First-principles data

Formula  Space group  System  Method  Remark  Result  experiment
CaSbO3  C2/m  -  r²SCAN  -  elastic Debye temperature 435.1 K  -
MoV2Se6  P-6m2  +1% uniaxial strain along [11-20]  rev-vdW-DF2  -  largest spin moment on one atom 0.837 μB; energy relative to the unstrained cell 0.837 meV/atom; uniaxial stress, positive in tension 1.321 GPa  -
NbV2Se4Te2  P-6m2  -  rev-vdW-DF2  -  density 6.233 g/cm³; mean distance to the nearest neighbour 2.609 Å; lattice constant a 3.399 Å; lattice constant c 20.39 Å; mean distance from the Nb site to its 6 nearest neighbours 2.799 Å  -
ordered Ge0.5Sn0.5S0.25Te0.75  P4mm  -  PET-OMat-S (machine-learned potential)  -  volume 28.7 Å³/atom  -
Ni2NpGe2  I4/mmm  -  HSE06  not the ground state  theoretical band gap 0.00 eV  -
BiLuSi2O7  C2  -  r²SCAN  -  onset of strong absorption (10 per μm) 4.970 eV; reflectance at 589 nm 10.35 %; refractive index at 589 nm 1.948; extinction coefficient at 589 nm 0.000; refractive index at 193 nm 2.386; extinction coefficient at 193 nm 0.772  -
VLi3O4  I-42m  -  r²SCAN  -  density 2.684 g/cm³; mean distance to the nearest neighbour 1.811 Å; lattice constant a 4.415 Å; lattice constant c 8.618 Å; mean distance from the Li site to its 4 nearest neighbours 1.963 Å  -
Mo2WSe6  P-6m2  -  HSE06  -  theoretical smallest direct gap 1.698 eV  -
HgB2GeO6  R-3  -2.25% biaxial strain in the (11-20) plane  HSE06  -  theoretical band gap 4.04 eV  -
IrMg3O6  R-3  -  r²SCAN  -  lattice constant a 8.577 Å; lattice constant c 10.14 Å; density 5.571 g/cm³; mean distance to the nearest neighbour 1.958 Å  -
C3NH5Cl  -  free-standing 2D crystal  PBEsol  doubtful: two programs disagree under PBEsol  hole mass (harmonic mean over directions) 2.781 m_e  -
Zr4Te5S  C2/m  -  r²SCAN  -  volume 26.8 Å³/atom  -
AlCuSiTe4  I-4  -  r²SCAN  -  elastic constant C33 55.01 GPa; elastic constant C44 32.60 GPa; Poisson's ratio (Hill average) 0.247; longitudinal speed of sound in a polycrystal 3.593 km/s; transverse speed of sound in a polycrystal 2.082 km/s; elastic Debye temperature 222.0 K  -
InScLa2O6  P2_1/c  -  r²SCANh  -  theoretical smallest direct gap 5.190 eV  -
HfPbO3  Amm2  -  r²SCAN  -  hole mass (harmonic mean over directions) 0.590 m_e  -
Ti2Ir3Ni2Al3  P4mm  -  HSE06  doubtful: it includes the strain energy of another functional's geometry  formation energy -0.92 eV/atom  -
CoScGeC  Pmc2_1  -  r²SCAN+rVV10  -  volume 14.1 Å³/atom  -
V2Sc  P6/mmm  -  LDA  -  density of states within about 0.2 eV of the Fermi level 1.109 states/eV per atom; mean Fermi velocity 2.636 10⁵ m/s  -
CdClI  P2_1/m  -  rev-vdW-DF2  -  mean electron effective mass 0.29 m_e  -
Be2KBO3F2  R-3c  +4.5% shear strain between [11-20] and [0001]  MACE-MPA-0 (machine-learned potential)  -  energy relative to the unstrained cell 1.268 meV/atom; shear stress 0.720 GPa  -
CdRbK3P2  R3m  -  WC  -  mean electron effective mass 0.27 m_e  -
Sn6InCu  R-3  -3.6% uniaxial strain along [1-100], other dimensions held  r²SCAN+SOC  -  density of states within about 0.2 eV of the Fermi level 0.466 states/eV per atom  -
Ca2MgSi2O7  P-421m  -  PBEsol  -  elastic constant C33 153.8 GPa; elastic constant C44 23.50 GPa; Poisson's ratio (Hill average) 0.332; longitudinal speed of sound in a polycrystal 6.851 km/s; transverse speed of sound in a polycrystal 3.438 km/s; elastic Debye temperature 491.9 K  C33 = 151 GPa (295 K, piezoelectric resonance), C44 = 30 GPa (295 K, piezoelectric resonance)
CuAgGa4As2Te4  C222  at 2 GPa  HSE06  -  theoretical smallest direct gap 0.868 eV  -
Sn3Ge4Si3  Imm2  -  r²SCAN  -  volume 25.4 Å³/atom  -
LiYO2  P4/nmm  -  MGGAC  -  median energy of the optical transitions 9.926 eV  -
Co2Pt2Cu3  C2/m  +1.5% biaxial strain in the (001) plane  PBEsol  -  volume 12.6 Å³/atom  -
InNi2  Cmcm  -1.5% uniaxial strain along [100]  MS2  -  density of states within about 0.2 eV of the Fermi level 0.744 states/eV per atom  -
ordered In0.25Al0.75As0.125P0.125Sb0.75  Cm  -4.5% biaxial strain in the (001) plane  HSE06  -  volume 26.8 Å³/atom  -
Sc2MgN  P6_3/mmc  +1.5% biaxial strain in the (0001) plane  r²SCAN  -  volume 18.3 Å³/atom  -
IrRbCsCl4Br2  I-4m2  -  r²SCAN  -  density of states within about 0.2 eV of the Fermi level 0.647 states/eV per atom; spin polarisation near the Fermi level -93.85 %; largest spin moment on one atom 0.562 μB  -
SC16 GaAs  Pa-3  -4.5% uniaxial strain along [111]  N12  -  volume 20.1 Å³/atom  unstrained GaAs (F-43m): volume = 22.59 Å³/atom (diffraction)